Calculated properties

HSE06@PBE run on LaYS3 (P3m1), +1% uniaxial strain along [11-20], other dimensions held finished: computed band gap = 3.14 eV; vs experimental value: unstrained LaYS3 (P21/m): band gap 2.0 eV (at an unstated temperature)
HSE06@PBE run on farringtonite Mg3P2O8 (P21/c), +3% shear strain between [100] and [010] finished: computed band gap = 6.91 eV
DFT (r2SCAN) run on Ba3ZrTi2O9 (P4/mmm, No. 123) finished: computed band gap = 2.18 eV
B3LYP run on titanium orthosilicate (TiSiO4) (Cmmm, No. 65), +1.5% biaxial strain in the (001) plane finished: computed band gap = 2.98 eV
WC run on wurtzite mercury sulfide, started as wurtzite finished: computed band gap = 0.00 eV; vs experimental value: HgS (phase not stated): band gap 2.0 eV (pigment vermilion)
HSE06@PBE run on ordered AlSe0.5S0.5 (Pmn2_1, No. 31), +1.6% uniaxial strain along [100], other dimensions held finished: computed band gap = 2.42 eV
HSEsol run on ordered SnS0.25Se0.75 (Pm, No. 6), +2% uniaxial strain along [001], other dimensions held finished: computed band gap = 1.08 eV; vs experimental value: unstrained SnS0.25Se0.75 (alloy, Pnma): band gap 0.94 eV (300 K)
HSE06@PBE run on Cd3ZnSe2Te2 (Cm, No. 8), -1% uniaxial strain along [001] finished: computed band gap = 1.22 eV